Task: estimate the DFT-HSE06 result for Sc3CoAl3Si2 (P-62m).
Answer: energy of formation -0.74 eV per atom

Task: estimate the MACE-MPA-0 (machine-learned potential) result for Nb4Mo3Pt (Pmmm).
Answer: volume 16.9 Å³ per atom

Task: estimate the DFT-r2SCAN result for Pd2CuAl3 (P-3m1).
Answer: bulk modulus 160 GPa

Q: What does DFT-r2SCAN give for K4IBrCl2F4 (Amm2) ((001) in-plane biaxial strain of -4.5%)?
A: The static permittivity is 6.0.

Q: What does DFT-r2SCAN give for C15b ZrNi5?
A: The net moment is 0.26 μB per atom.

Task: estimate the HISS result for CuAgZnSnS4 (I-4).
Answer: calculated band gap 2.09 eV
Experimentally, CuAgZnSnS4 (I-4) has a band gap of 1.57 eV (film, reflectance).

Q: What does DFT-r2SCAN give for In4NP2Sb (P-4m2)?
A: The lattice constant a is 4.154 Å, the lattice constant c is 11.47 Å, the density is 5.514 g/cm³ and the mean distance to the nearest neighbour is 2.478 Å.

Q: What does DFT-HSE06 give for KYIn2I2Cl4 (P1)?
A: The density is 3.216 g/cm³, the mean distance to the nearest neighbour is 2.840 Å, the lattice constant a is 7.498 Å, the lattice constant b is 7.996 Å, the lattice constant c is 8.448 Å and the mean distance from Cl to its nearest neighbour is 2.627 Å.

Task: estimate the PET-OMat-S (machine-learned potential) result for CsErS2 (R-3m) ((0001) in-plane biaxial strain of -2.4%).
Answer: lowest optical phonon at the zone centre (negative if imaginary) 50.43 cm⁻¹

Task: estimate the DFT-HSE06 result for HfZrB4 (P6/mmm) (remark: without LO-TO splitting).
Answer: top optical phonon 827 cm⁻¹

Task: estimate the r2SCAN+D3(BJ) result for AgNCO (Cmcm) ((100) in-plane biaxial strain of -1%).
Answer: calculated smallest direct gap 2.677 eV

Task: estimate the rVV10 result for ZrSnPtS6 (P3m1) (remark: without LO-TO splitting).
Answer: top optical phonon 339 cm⁻¹